Computed values

MACE-MPA-0 (machine-learned potential) predicts that Pd3Fe in C2/m has a volume of 14.8 Å3/atom.

LDA gives zinc-blende InN (-1.5% (001) biaxial strain) an E(ε) − E(0) of 3.103 meV/atom and an avg. in-plane stress (+ = tension) of -2.217 GPa.

PET-OMAD-S (machine-learned potential) gives PtPdSi2 in Pmc2_1 a volume of 14.7 Å3/atom.

PBEsol gives TiV2NbSi4 in Pmm2 a volume of 14.0 Å3/atom.

PBEsol gives InGaO3 in R3c (remark: without LO-TO splitting) a maximum zone-center phonon frequency (no LO-TO splitting) of 632 cm⁻¹.

PBEsol predicts that ordered Cd0.5Zn0.5Sn0.5Ge0.5O3 in R3 ([0001]–[1-100] shear strain: +1.8%) (remark: doubtful) has a hole effective mass (harmonic mean over directions) of 2.376 m_e.

PET-OMAD-S (machine-learned potential) predicts that Hf5Nb2N7 in C2/m has a polycrystalline shear modulus in the Voigt-Reuss-Hill approximation of 145.0 GPa, a Young's modulus (Voigt–Reuss–Hill average) of 365.9 GPa, a Voigt-Reuss-Hill Poisson ratio ν_VRH of 0.262, a polycrystalline P-wave velocity of 5.992 km s⁻¹, a S-wave velocity of the polycrystalline material of 3.405 km s⁻¹ and a Debye characteristic temperature from elastic data of 504.4 K.

HSE06 predicts that NaLuTi2O6 in Amm2 has a theoretical band gap of 4.02 eV.

PBE gives BaAl2ZrO6 in P4/mmm (under an applied pressure of 2.5 GPa) a volume of 10.7 Å3/atom.

MACE-MPA-0 (machine-learned potential) predicts that ZrTiN2O in Cm (-1.6% strain applied along the [100] axis) has an E(ε) − E(0) of 0.645 meV/atom and a σ (uniaxial, tension positive) of -0.579 GPa.

LDA predicts that Li2Co3NbO8 in R-3m (-3% uniaxial strain along [1-100]) has an average electron effective mass of 1.13 m_e.

PBEsol gives a 2D sheet of GaSbTe3 a WF of 4.95 eV.

MACE-MPA-0 (machine-learned potential) predicts that a sheet of SnS2 has a mean 2D Young's modulus of 64.17 N/m.

LDA gives VSeTe in P3m1 (same cell size and shape as NbSeTe) an electronic DOS in a window of about ±0.4 eV centered on the Fermi energy of 0.714 states/eV per atom, a spin polarization near the Fermi level of -17.66 % and a highest spin moment of any atom of 0.759 μ_B.

MACE-MPA-0 (machine-learned potential) predicts that PtNiCu2 in R3m has a lowest zone-center optical phonon frequency (negative if imaginary) of 67.39 cm⁻¹.

PBEsol gives Hf5Zr2C7 in C2/m (ε_biax = -3% in the (100) plane, all other strains zero) an avg. NN distance rNN of 2.246 angstrom, a minimum distance from Zr to its nearest neighbors of 2.260 angstrom and a maximum first-shell bond length around zirconium of 2.288 angstrom.

PBE predicts that BAlAsBi in P3m1 (same cell size and shape as BAlAsSb) has an avg. NN distance rNN of 2.236 angstrom and a ⟨d⟩ from the Bi site to its 3 NNs of 2.375 angstrom.

HSE06 predicts that ordered Mg0.5Zn0.5O in P4/mmm has a theoretical min. direct gap of 4.981 eV. Experiment gives Mg0.5Zn0.5O (alloy, P63mc) a band gap of 4.5 eV (film).

r2SCAN predicts that zinc-blende GaP has a static k value of 11.4. When it is measured, the static permittivity is 10.97 (zinc blende, 300 K, FTIR ellipsometry with Lyddane-Sachs-Teller relation).

MACE-MPA-0 (machine-learned potential) predicts that K3PCl6 in Fm-3m has a bulk modulus K of 17 GPa.

SevenNet-0+D3(BJ) (machine-learned potential) predicts that Li2PbGeTe4 in I-4 has a polycrystalline shear modulus in the Voigt-Reuss-Hill approximation of 2.80 GPa, a Young's modulus (Voigt–Reuss–Hill average) of 8.10 GPa, a c11 of 26.95 GPa, a c12 of 24.55 GPa, a c13 of 24.21 GPa and a c33 of 35.37 GPa.

PBE predicts that Fe2Co4InSi in R-3m (+3% (0001) biaxial strain) has a highest spin moment of any atom of 2.896 μ_B, an E(ε) − E(0) of 19.85 meV/atom and an avg. in-plane stress (+ = tension) of 9.083 GPa.

r2SCAN predicts that R8 Si (+0.5% (0001) biaxial strain) has a theoretical band gap of 0.00 eV. Experiment gives unstrained Si (phase not stated) a band gap of 1.12 eV (near room temperature).

PBE predicts that NaLaSeTe in R3m has a hole effective mass (harmonic mean over directions) of 0.645 m_e.

rigid-ion Morse (force field) predicts that Ba2TiSnO6 in Fm-3m (+0.8% biaxial strain in the (001) plane) has an E(ε) − E(0) of 1.260 meV/atom and an avg. in-plane stress (+ = tension) of 1.862 GPa.

GFN1-xTB (tight binding) predicts that In3P2As in P-3m1 has a volume of 19.8 Å3/atom.

PET-OMAD-S (machine-learned potential) predicts that ordered In0.5Ga0.5N in Cm (+2.4% (010) biaxial strain) has a volume of 13.8 Å3/atom.

mBJ predicts that ordered AlTa0.5Nb0.5O4 in Cm (+0.75% (001) biaxial strain) has a theoretical band gap of 4.34 eV.

PBE+D3(BJ) predicts that ordered In0.25Ga0.75Te0.25Se0.75 in P3m1 (+3% axial strain along [11-20] at fixed cross-section) has a lowest zone-center optical phonon frequency (negative if imaginary) of 15.98 cm⁻¹.

SevenNet-l3i5 (machine-learned potential) predicts that Hg2SSe in P63mc (remark: without LO-TO splitting) has a maximum zone-center phonon frequency (no LO-TO splitting) of 236 cm⁻¹.

GW (G₀W₀@PBE) gives RbBr in Pm-3m (ε_biax = +2% in the (001) plane, all other strains zero) a theoretical band gap of 6.66 eV. Experiment gives unstrained RbBr (Fm-3m) a band gap of 7.7 eV (single crystal).

PBEsol gives ScLuO3 in P3m1 (+2.4% (0001) biaxial strain) a perpendicular strain ε⊥ along the (0001) normal of -2.733 %.